## CdMn2ZnTe4 (R3m), +1.6% uniaxial strain along [11-20]
PBE results
theoretical E_gap: 0.26 eV

## ScAlO3 (R32)
LDA results
theoretical E_gap: 4.30 eV

## Cd2AsCl (P3m1, no. 156), at 4.5 GPa
PBEsol results
theoretical E_gap: 0.00 eV

## MgZnSSe (P3m1, no. 156), +3% biaxial strain in the (0001) plane
HSE06@PBE results
theoretical E_gap: 2.48 eV

## TiMoRu2 (P4/mmm, no. 123)
WC results
theoretical E_gap: 0.00 eV

## MoPAs (Cmc21, no. 36), +3.6% uniaxial strain along [100]
r2SCAN results
theoretical E_gap: 0.00 eV

## TaNbW2C2N2 (Pmm2, no. 25), +4.5% biaxial strain in the (001) plane
PBE results
theoretical E_gap: 0.00 eV

## Pb4SnS5 (I4/mmm), on the lattice of Pb4SnSe5
HSEsol results
theoretical E_gap: 0.64 eV
experiment: unstrained Pb0.8Sn0.2S (alloy, Pnma): band gap 1.22 eV (295 K, diffuse reflectance)